C$_6$H$_4$O$_4$N$_2$ [P2$_1$/c, monoclinic] / hybrid DFT (HSE06) / calculated band gap: 3.49 eV
Mg$_2$ZnP$_2$ [P3m1, trigonal] / hybrid DFT (HSE06) / calculated band gap: 1.65 eV
V$_2$Sb [Pmmn, orthorhombic], no spin / DFT (r2SCAN) / calculated band gap: 0.00 eV
Ag$_5$SiO$_4$ [Pnnm, orthorhombic] / hybrid DFT (HSE06) / calculated band gap: 1.64 eV
beta-PtO$_2$ / hybrid DFT (HSE06) / calculated band gap: 2.09 eV [experiment: PtO2 (P-3m1): band gap = 1.3 eV (film, optical)]
AuTl$_2$Sn$_3$ [P$\bar{3}$m1, trigonal] / DFT (r2SCAN) / calculated band gap: 0.00 eV
K$_2$U$_3$Te$_4$O$_{18}$ [P$\bar{1}$, triclinic] / hybrid DFT (HSE06) / calculated band gap: 3.57 eV
In$_5$As$_3$S$_3$ [Pmm2, orthorhombic] / r2SCAN+rVV10 / calculated band gap: 0.63 eV